First-principles data

r²SCAN run on tetragonal La3Ru2Pd (P4/mmm, No. 123) finished: formation enthalpy = -0.3 eV/atom
r²SCAN run on monoclinic Zr8C2N (C2/m, No. 12) finished: interband ε2 averaged over 800–2500 nm = 35
r²SCAN run on orthorhombic CsB3H8 (Cmcm, No. 63) finished: average volume per atom = 12 Å3/atom [measured: CsB3H8 (Ama2): volume 11.91 Å³/atom (diffraction)]
r²SCAN run on orthorhombic La2YRu (Pnma, No. 62) finished: interband part of Im ε(ω) at a photon energy of 3 eV = 15, interband part of Im ε(ω) at a photon energy of 5 eV = 5.4
r2SCAN+rVV10 run on orthorhombic Cs2KLuAs2 (Ibam, No. 72) finished: average volume per atom = 37 Å3/atom
r2SCAN+U run on orthorhombic FeSc2PuO8 (Cmmm, No. 65) finished: mh* (∥ c) = 2.0 m_0, effective mass of holes in the a direction = 3.6 m_0, hole mass along the b-axis = 11 m_0
r²SCAN run on orthorhombic Fe2Pd3Pt2 (Cmmm, No. 65) finished: formation enthalpy = -0.2 eV/atom
r2SCAN+rVV10 run on orthorhombic In2SnAs3 (Imm2, No. 44) finished: bulk resistivity times mean free path along the axis where the product is largest = 148 ×10⁻¹⁶ Ω m²
r²SCAN run on WFeP8 (P-31c) finished: Fermi-level density of states g(EF) in the presence of SOC = 0.16 per eV per atom, atomisation energy per atom including spin-orbit effects = 4.18 eV/atom
r2SCAN+U run on triclinic CoMnP2O7 (P1, No. 1) finished: second-order elastic constant C11 = 191 GPa, second-order elastic constant C12 = 106 GPa, second-order elastic constant C13 = 98.8 GPa, second-order elastic constant C22 = 190 GPa, second-order elastic constant C23 = 119 GPa, second-order elastic constant C33 = 186 GPa
r²SCAN run on hexagonal LaPd3PtB (P6/mmm, No. 191) finished: mean atoms-in-molecules (AIM) charge on La = 1.65 e, mean atoms-in-molecules (AIM) charge on Pd = -0.34 e, mean atoms-in-molecules (AIM) charge on Pt = -0.71 e, mean atoms-in-molecules (AIM) charge on B = 0.07 e
r²SCAN run on rhombohedral CsRhF6 (R-3, No. 148) finished: mean atoms-in-molecules (AIM) charge on Cs = 0.97 e, mean atoms-in-molecules (AIM) charge on Rh = 2.29 e, mean atoms-in-molecules (AIM) charge on F = -0.54 e